{"formula": "ZrAgKTe3", "sg": "#11", "xc": "r²SCAN", "shear modulus [GPa]": 13, "Young's modulus [GPa]": 33}
{"formula": "SnK2S3", "sg": "#2", "xc": "r²SCAN", "shear modulus [GPa]": 9, "Young's modulus [GPa]": 22}
{"formula": "rhombohedral Fe17Y2", "sg": "#166", "xc": "r²SCAN", "shear modulus [GPa]": 73, "Young's modulus [GPa]": 186}
{"formula": "La6FeTl2", "sg": "P-62m", "xc": "r2SCAN+rVV10", "shear modulus [GPa]": 24, "Young's modulus [GPa]": 62}
{"formula": "Fe8Mn", "sg": "#139", "xc": "r²SCAN", "shear modulus [GPa]": 58, "Young's modulus [GPa]": 155}
{"formula": "GaCoMn", "sg": "#164", "xc": "r²SCAN", "shear modulus [GPa]": 65, "Young's modulus [GPa]": 168}
{"formula": "hP16-WB3", "xc": "r²SCAN", "shear modulus [GPa]": 254, "Young's modulus [GPa]": 594}
{"formula": "TaCrO4", "sg": "#109", "xc": "r²SCAN", "shear modulus [GPa]": 115, "Young's modulus [GPa]": 296, "observed": "TaCrO4 (alloy, P42/mnm): shear modulus = 107 GPa, Young's modulus = 268 GPa"}
{"formula": "Cd2CuZr", "sg": "#139", "xc": "r²SCAN", "shear modulus [GPa]": 44, "Young's modulus [GPa]": 114}
{"formula": "NaP5", "sg": "#62", "xc": "r²SCAN", "shear modulus [GPa]": 22, "Young's modulus [GPa]": 56}
{"formula": "CdP2", "sg": "Pna21", "xc": "r2SCAN+rVV10", "shear modulus [GPa]": 30, "Young's modulus [GPa]": 77}
{"formula": "Ga2AgNaO4", "sg": "#4", "xc": "r²SCAN", "shear modulus [GPa]": 31, "Young's modulus [GPa]": 84}
{"formula": "CoNd2S", "sg": "#166", "xc": "r²SCAN", "shear modulus [GPa]": 31, "Young's modulus [GPa]": 80}
{"formula": "Au3RhHf2", "sg": "#99", "xc": "r²SCAN", "shear modulus [GPa]": 46, "Young's modulus [GPa]": 127}
{"formula": "VMo5B4", "sg": "P4/m", "xc": "r²SCAN", "shear modulus [GPa]": 198, "Young's modulus [GPa]": 491}
{"formula": "GaIrCa", "sg": "#62", "xc": "r²SCAN", "shear modulus [GPa]": 35, "Young's modulus [GPa]": 95}